First-principles data

RbLiZn₃O₄ (#8) by r2SCAN → volume 12.6 Å3/atom
benitoite-type KCaP₃O₉ by r2SCAN → volume 15.0 Å3/atom [observed: volume = 14.88 Å³/atom (293 K, diffraction)]
CrB-type yttrium monosilicide by r2SCAN → volume 21.7 Å3/atom
Ti₂CuSb₃ (#115) by r2SCAN → volume 19.8 Å3/atom [observed: volume = 22.18 Å³/atom (diffraction)]
CdSc2O4 (Fd-3m) by r2SCAN → volume 13.0 Å3/atom
CaV₃O₆ (#14) by r2SCAN+U → volume 10.8 Å3/atom
FePd₇ (#139) by r2SCAN → volume 14.7 Å3/atom
HfGa2-type TiAl₂ by r2SCAN → volume 15.7 Å3/atom [observed: TiAl2 (Cmmm): volume = 16.09 Å³/atom (diffraction)]
yttrium nitrate (#146) by r2SCAN → volume 18.5 Å3/atom
Ba3SnN (P63/mmc) by r2SCAN+rVV10 → volume 33.7 Å3/atom
Cu₂ZnSiTe₂Se₂ (#1) by r2SCAN+rVV10 → volume 23.4 Å3/atom
Mn2CoPb (Imm2) by r2SCAN → volume 16.2 Å3/atom
Zn5TeSe4 (R3m) by r2SCAN+rVV10 → volume 23.5 Å3/atom
SnSb₄Te (#10) by r2SCAN+rVV10 → volume 29.4 Å3/atom
Ba₂SrY₂Cu₂PtO₁₀ (#12) by r2SCAN → volume 14.0 Å3/atom
ZrW₃N₄ (#221) by r2SCAN → volume 10.6 Å3/atom
Tm4Si2O7S3 (I41/amd) by HSE06 → volume 13.9 Å3/atom [observed: volume = 14.05 Å³/atom (diffraction)]
Cu7Ga (Fm-3m) by r2SCAN → volume 11.8 Å3/atom
LaThH4 (I41/amd) by r2SCAN → volume 14.3 Å3/atom
rocksaline MgWN₂ by r2SCAN → volume 9.7 Å3/atom
Na₈As₂Te (#71) by r2SCAN → volume 24.7 Å3/atom
LaMnSi (P4/nmm) by PBEsol → volume 19.7 Å3/atom
LaBiOSe₂ (#129) by vdW-DF3-opt2 → volume 25.0 Å3/atom
InSiS₃ (#1) by r2SCAN → volume 24.4 Å3/atom
Rb₂HgSnS₄ (#121) by r2SCAN+rVV10 → volume 27.1 Å3/atom
MgFe₃O₅ (#63) by r2SCAN+U → volume 10.0 Å3/atom
CaMg₂(PO₄)₂ (#147) by r2SCAN → volume 13.4 Å3/atom
quadruple perovskite EuCu₃Fe₄O₁₂ by r2SCAN → volume 9.8 Å3/atom [observed: volume = 9.87 Å³/atom (300 K, diffraction)]
Sr2CeTaO6 (C2/m) by r2SCAN+U → volume 15.0 Å3/atom
beta-cobalt orthosilicate by r2SCAN+U → volume 9.9 Å3/atom [observed: volume = 9.87 Å³/atom (diffraction)]
Sm₄O₄Se₃ (#38) by r2SCAN → volume 19.2 Å3/atom [observed: volume = 19.02 Å³/atom (293 K, diffraction)]
Rb₂Na₄Zn₂O₅ (#136), no spin by r2SCAN+rVV10 → volume 16.2 Å3/atom